Calculated properties

| crystal | space group | case | method | remark | result | measured |
|---|---|---|---|---|---|---|
| Mg5Zn4Al4 | P-1 | neutral aluminum on the zinc site, 26-atom supercell | r²SCAN | - | density of states within about 0.4 eV of the Fermi level 0.379 states/eV per atom | - |
| InGa4Al2P7 | R3m | neutral gallium on the phosphorus site (site 4 of 7), 42-atom supercell | r²SCAN | doubtful: the moment doesn't fit the electron count, so bands are partly filled on this k-mesh | computed widest gap near the Fermi level 0.710 eV; computed gap between filled and empty levels 0.000 eV | - |
| ScSe2 | C2/m | (001) surface, 20.9 Å film | DFT-LDA | - | ionization potential 5.21 eV | - |
| zinc-blende MgSe | F-43m | Ge substituting for Mg, 1 in 27 | HSE | - | substitution energy 3.28 eV | - |
| delafossite ScCuO2 | R-3m | lutetium substitutional on scandium, 1 of 7 replaced | DSH | - | computed widest gap near the Fermi level 4.559 eV; computed gap between filled and empty levels 4.559 eV | undoped ScCuO2 (3-layer polytype, R-3m): optical gap = 3.88 eV (powder, UV-vis absorption spectra) |
| YAgCuIn | F-43m | neutral Cu-on-Ag antisite, 32-atom cell, from the pure elements | HSE | doubtful: it includes the strain energy of another functional's geometry | formation energy -0.07 eV | - |
| Re6Fe6Al3Ga | Fmm2 | - | r²SCAN | - | mean distance from Al to its 14 nearest neighbours 2.770 Å | - |
| chalcopyrite CuGaSe2 | - | - | PBEsol+U | - | computed widest gap near the Fermi level 0.463 eV; computed gap between filled and empty levels 0.463 eV | band gap = 1.67 eV (chalcopyrite, direct) |